DFT results

| compound | symmetry | system | measured | method | remark | result |
|---|---|---|---|---|---|---|
| AgCu8 | I4/mmm, no. 139 | - | - | MACE-MPA-0 (machine-learned potential) | without LO-TO splitting | top zone-centre optical mode 209 1/cm |
| Ga2AlBN4 | P-42m, no. 111 | +2.25% shear strain between [100] and [001] | - | PBEsol | - | energy relative to the unstrained structure 2.827 meV atom⁻¹; σ_shear 4.207 GPa |
| lanthanum copper oxysulfide | P4/nmm, no. 129 | - | - | PBEsol | - | frequency of the lowest Γ-point optical mode (negative values denote imaginary frequencies) 68.47 1/cm |
| SrMnRhAs2 | F222, no. 22 | - | - | PBEsol+DMFT | - | largest paramagnetic-state d-shell local moment at long times 2.123 μ_B; largest unscreened (instantaneous) d-shell local moment 2.780 μ_B |
| InScAl3N5 | R3m | +1.2% uniaxial strain along [0001] | - | HSE12 | - | calculated band gap 3.0 eV |
| InGa2AlP4 | C2/m, no. 12 | - | - | HSE06 | - | calculated band gap 0.0 eV |
| IrNiCu2Al4 | Pmmm, no. 47 | - | - | r²SCAN | - | E_form -0.5 eV per atom |
| Sc4SnC2Sb | P-6m2, no. 187 | - | - | PBEsol | - | frequency of the lowest Γ-point optical mode (negative values denote imaginary frequencies) 60.67 1/cm; phonon-induced electrical resistivity parallel to the basal plane at 300 K 19.71 uOhm cm; phonon-limited electrical resistivity ρc at 300 K 442.6 uOhm cm; electron-phonon coupling parameter 0.358; electron mean free path at 300 K 6.276 nm |
| TiV6Ga | Amm2, no. 38 | on the lattice of TiNb6Ga | - | PBEsol | - | density of electronic states g(E) within roughly 0.2 eV on either side of the Fermi level 1.530 states/eV per atom |
| Ti3V2CrN6 | C2/m, no. 12 | - | - | HSE06 | - | volume per atom 9 Å^3/atom |
| Y4RuNi3 | P4/mmm, no. 123 | - | - | rev-vdW-DF2 | - | E_form -0.4 eV per atom |
| ScPt2Ni | P4/mmm, no. 123 | - | - | SevenNet-l3i5 (machine-learned potential) | - | frequency of the lowest Γ-point optical mode (negative values denote imaginary frequencies) 99.99 1/cm |
| Zr2S3Te | P3m1, no. 156 | on the lattice of Pt2S3Te | - | r²SCAN+D3(BJ) | - | avg. NN distance rNN 2.547 Å; average nearest-neighbor distance at the 6-coordinate Zr site 2.576 Å |
| GaAl2As3 | C222 | - | - | r²SCAN | without LO-TO splitting | top zone-centre optical mode 386 1/cm |
| rutile germanium dioxide | - | +1% uniaxial strain along [110] | unstrained GeO2 (rutile, P42/mnm): band gap = 4.68 eV (10 K, optical absorption) | B3LYP | - | calculated lowest direct bandgap 3.899 eV |
| β-cristobalite silica | I-42d, no. 122 | +3% biaxial strain in the (110) plane | unstrained SiO2 (P42/mnm): highest zone-centre phonon = 966.2 cm⁻¹ (Raman) | MACE-MPA-0 (machine-learned potential) | without LO-TO splitting | top zone-centre optical mode 1106 1/cm |
| ScGaAl2N4 | Pmm2, no. 25 | +1.5% biaxial strain in the (001) plane | - | HSE06 | - | calculated lowest direct bandgap 3.861 eV |
| CdMg3O4 | R3m, no. 160 | - | - | PET-OMat-S (machine-learned potential) | - | compression modulus 105 GPa |
| t-selenium | - | at 2 GPa | Se (A8, P3121) at ambient pressure: thermal conductivity = 4.52 W/(m K) (along c); Se (P3121) at ambient pressure: thermal conductivity = 2 W/(m K) (298 K); Se (gray (trigonal), P3121) at ambient pressure: thermal conductivity = 1.31 W/(m K) (in the basal plane, 298 K) | PET-MAD-S 1.6+D3(BJ) (machine-learned potential) | - | κl,avg (300 K) 3.043 W/(m K); lattice thermal conductivity perpendicular to the c axis at 300 K 1.740 W/(m K); c-axis lattice thermal conductivity at 300 K 5.649 W/(m K); mean phonon thermal conductivity κph at 300 K, excluding phonon-isotope scattering 3.093 W/(m K) |
| Mg3Cd2ZnSe6 | P-4m2 | - | - | rev-vdW-DF2 | doubtful: it includes the strain energy of another functional's geometry | E_form -0.9 eV per atom |
| CaB2SiS6 | P1, no. 1 | - | - | G0W0+BSE | - | index of refraction n at a wavelength of 589 nm accounting for electron-hole attraction 2.470 |
| Mn8B3C | P422, no. 89 | - | - | HSE06 | - | compression modulus 381 GPa |
| elpasolite Cs2KScCl6 | Fm-3m | - | - | PBEsol | - | volume per atom 32 Å^3/atom |
| LiCu2Si | Fm-3m, no. 225 | - | - | r²SCAN | - | resistivity ρ at 300 K 5 uOhm cm |
| Rb6OTe2 | P-3m1, no. 164 | - | - | PBEsol | - | frequency of the lowest Γ-point optical mode (negative values denote imaginary frequencies) 22.59 1/cm; one-third of the trace of the high-frequency dielectric tensor 4.227; polarization-averaged long-wavelength refractive index 2.056 |
| In4BiSb3 | I4mm | at 0.5 GPa | - | MACE-MPA-0 (machine-learned potential) | - | volume per atom 30 Å^3/atom |
| FrBrCl | C2/m, no. 12 | - | - | PET-MAD-S 1.6+D3(BJ) (machine-learned potential) | - | compression modulus 19 GPa |
| HfNb3N4 | I4/mmm, no. 139 | - | - | MACE-MPA-0 (machine-learned potential) | - | frequency of the lowest Γ-point optical mode (negative values denote imaginary frequencies) -119.2 1/cm |
| ZnAlSbTe | R3m, no. 160 | -2% uniaxial strain along [1-100] | - | AK13 | - | one-third of the trace of the high-frequency dielectric tensor 8.134; polarization-averaged long-wavelength refractive index 2.852 |
| PNO2F6 | C2/m, no. 12 | - | - | LDA | - | E_form -2.1 eV per atom |
| NbCo2Al3 | P4/mmm, no. 123 | - | - | MACE-MPA-0 (machine-learned potential) | - | volume per atom 13 Å^3/atom |
| V3W5 | Im-3m, no. 229 | on the lattice of Nb3W5 | - | HSE06 | - | density of electronic states g(E) within roughly 0.2 eV on either side of the Fermi level 0.657 states/eV per atom |